With vdW-DF2, we obtain for the barium aluminum titanium oxide BaAl2TiO6 in R-3, #148 a theoretical E_g^dir of 3.065 eV. Calculations on the scandium indium aluminum nitride ScInAl2N4 in P4/mmm, #123 with HSE06 yield a theoretical E_g^dir of 3.286 eV. Calculations on ZrSeS in P-4m2, #115 (+1% uniaxial strain along [100]) with WC (remark: doubtful: the gap is so narrow that the bands may be crossed or inverted) yield a theoretical E_g^dir of 0.025 eV. Calculations on the indium sulfide In6S7 in P21/m, #11 (+1.5% biaxial strain in the (001) plane) with BEEF-vdW yield a theoretical E_g^dir of 0.490 eV. Experimentally, unstrained In6S7 (P21/m) has a band gap of 0.93 eV (optical band-edge spectroscopy). Calculations on SnClI in Pnma, #62 with HSE06@PBE yield a theoretical E_g^dir of 3.124 eV. Calculations on CSe2 in Pnma, #62 with HSE06 yield a theoretical E_g^dir of 2.919 eV. Calculations on In4Ga2P5As in P3m1, #156 (+4.5% uniaxial strain along [1-100]) with r2SCAN yield a theoretical E_g^dir of 0.234 eV. With HSE06, we obtain for the gallium sulfide GaS in Pnnm, #58 (started as Pnnm) a theoretical E_g^dir of 3.235 eV. Experimentally, GaS (P63/mmc) has a smallest direct gap of 2.92 eV (modulated reflectance at room temperature). Calculations on PbH3F2NOS in P-1, #2 (at 0.5 GPa) with r2SCAN+rVV10+SOC yield a theoretical E_g^dir of 4.594 eV. With GLLB-SC, we obtain for PbTiAs2O8 in C2/m (+4.5% biaxial strain in the (010) plane, other dimensions held) a theoretical E_g^dir of 4.743 eV. With N12-SX, we obtain for the copper gold sulfide Cu3AuS2 in R32, #155 (+1.5% uniaxial strain along [0001]) a theoretical E_g^dir of 2.222 eV. Calculations on the lead tin oxide PbSn4O9 in C2, #5 with r2SCAN yield a theoretical E_g^dir of 3.079 eV. With GW (G₀W₀@r2SCAN), we obtain for Ge2H2Cl4 in P21/c, #14 a theoretical E_g^dir of 7.009 eV. With evGW0@r2SCAN, we obtain for B1 YN (-0.5% biaxial strain in the (111) plane) a theoretical E_g^dir of 1.320 eV. Experiment gives unstrained YN (Fm-3m) a smallest direct gap of 1.45 eV (powder, optical absorption edge). With HSE06, we obtain for Ba2TlSbO6 in Fm-3m, #225 a theoretical E_g^dir of 1.163 eV. Calculations on layered perovskite Sr2TiO4 with mBJ yield a theoretical E_g^dir of 3.163 eV. With r2SCAN+D3(BJ), we obtain for β-InSe in P63/mmc, #194 (+3.38% shear strain between [11-20] and [1-100]) a theoretical E_g^dir of 0.857 eV. Experiment gives InSe (P63/mmc) a band gap of 1.34 eV (as the energy of the lowest free exciton, at 17 K, by optical absorption, on a single crystal). With GW (G₀W₀@r2SCAN), we obtain for Ag2GeS3 in Cmc21, #36 (+2.4% biaxial strain in the (100) plane) a theoretical E_g^dir of 1.706 eV. As measured, unstrained Ag2GeS3 (Cmc21) has a smallest direct gap of 2.13 eV (powder, UV-vis diffuse reflectance). With HSE06+D3(BJ), we obtain for a sheet of SnGeBi4Se8 (+1% biaxial strain in its plane) (remark: doubtful: the run may have ended in a false, metastable or unconverged electronic or spin state) a theoretical E_g^dir of 0.612 eV. With PBE0, we obtain for CHN5O3 in Cc, #9 a theoretical E_g^dir of 5.645 eV. Calculations on the lead tin cadmium sulfide Pb3Sn2CdS6 in C2/m, #12 with PBEsol0 yield a theoretical E_g^dir of 0.979 eV. With TASK, we obtain for C4H12Br6O4Ta2 in P-1 (at 1.5 GPa) a theoretical E_g^dir of 3.330 eV. Calculations on antifluorite Rb2O (at 2 GPa) with HSE06 yield a theoretical E_g^dir of 3.659 eV. Calculations on C8H6N2O2Te4 in P-1 (+2% biaxial strain in the (010) plane, other dimensions held) with r2SCAN+D3(BJ) (remark: doubtful: the gap is so narrow that the bands may be crossed or inverted) yield a theoretical E_g^dir of 0.182 eV. Calculations on Cu2TiSe2Te in Imm2, #44 (+1.5% biaxial strain in the (001) plane) with SCAN+rVV10 yield a theoretical E_g^dir of 0.786 eV. With HSE06+D3(BJ), we obtain for C7H10O5 in P1, #1 (at 2 GPa) a theoretical E_g^dir of 6.623 eV. With HSEsol, we obtain for RuTeSe in P2/m, #10 a theoretical E_g^dir of 0.856 eV. Calculations on AuPF6 in F-43m, #216 with HSE06 yield a theoretical E_g^dir of 3.845 eV. Calculations on InAl4N2P3 in R3m, #160 (+2% biaxial strain in the (0001) plane) with B1WC yield a theoretical E_g^dir of 0.774 eV. With PBEsol, we obtain for CsKZn2As2 in P-3m1 a theoretical E_g^dir of 0.369 eV. With DD-r2SCANH, we obtain for C56H62Sn2 in P-1, #2 a theoretical E_g^dir of 2.633 eV. With r2SCAN+D4, we obtain for the zinc aluminum selenide ZnAl2Se4 in R-3m, #166 (+3% biaxial strain in the (0001) plane, other dimensions held) a theoretical E_g^dir of 1.547 eV. Experiment gives unstrained ZnAl2Se4 (I-4) a band gap of 3.52 eV (13 K, optical energy gap).